First-principles data

We ran DFT (r2SCAN) on TaMo (P4/nmm) and found that its atomic volume is 16.7 Å3/atom.

We ran HSE06+D3 on monoclinic K$_2$H(NH$_2$) (Cm) and found that its atomic volume is 15.5 Å3/atom.

When hexagonal ThZn$_2$ (P6/mmm) is calculated with DFT (r2SCAN), the atomic volume is 21.4 Å3/atom. Measurements on it find a volume of 21.23 Å³/atom (diffraction).

When Al2WO6 (R3) is calculated with r2SCAN+rVV10, the atomic volume is 10.2 Å3/atom.

When trigonal NaBa$_2$TcH$_6$ (P$\bar{3}$m1) is calculated with DFT-PBEsol, the atomic volume is 15.3 Å3/atom.

When NO2Cl (P21) is calculated with optB86b-vdW, the atomic volume is 17.9 Å3/atom.

When HgAsO3 (P-31m) is calculated with DFT (r2SCAN), the atomic volume is 15.7 Å3/atom.

We ran r2SCAN+rVV10 on tetragonal In$_2$Te (I4/mmm) and found that its atomic volume is 28.6 Å3/atom.